GGA-PBEsol run on Al2NP [P-4m2] finished: volume per atom = 15 Å3/atom
GGA-PBE run on Mo2Ru3 [R-3m], under biaxial strain of -1% in the (10-10) plane finished: volume per atom = 14 Å3/atom
SevenNet-l3i5 (machine-learned potential) run on SrCaHfTiO6 [F-43m] finished: volume per atom = 13 Å3/atom
r²SCAN run on VN [P63/mmc], under biaxial strain of -3% in the (0001) plane finished: volume per atom = 8 Å3/atom [experiment: unstrained VN (Fm-3m): volume 8.79 Å³/atom (diffraction)]
PET-OMat-S (machine-learned potential) run on PtIn2 [Fm-3m], under biaxial strain of +1% in the (001) plane finished: volume per atom = 23 Å3/atom [experiment: unstrained PtIn2 (Fm-3m): volume 21.48 Å³/atom (diffraction)]
revPBE run on CuAu-type NaBi, under 1.5 GPa pressure finished: volume per atom = 29 Å3/atom
r2SCAN+rVV10 run on PbBr2 [Cmce], under biaxial strain of +1% in the (001) plane finished: volume per atom = 36 Å3/atom [experiment: unstrained PbBr2 (Pnma): volume 30.34 Å³/atom (diffraction)]
GGA-PBEsol run on Hf2Ta3C5 [R-3m], uniaxial strain ∥ [1-100]: +1% finished: volume per atom = 12 Å3/atom
MACE-MPA-0 (machine-learned potential) run on Ruddlesden–Popper Li2SrNb2O7 [I4/mmm] finished: volume per atom = 12 Å3/atom [experiment: volume 11.76 Å³/atom (diffraction)]
GGA-PBEsol run on TiO2 [P6422] finished: volume per atom = 20 Å3/atom [experiment: TiO2 (P42/mnm): volume 10.39 Å³/atom (diffraction)]
r²SCAN run on YScInN3 [I4mm], -1% biaxial strain in the (100) plane finished: volume per atom = 13 Å3/atom
r²SCAN run on In4Ga2P3As3 [Cm], +2% uniaxial strain along [001] finished: volume per atom = 25 Å3/atom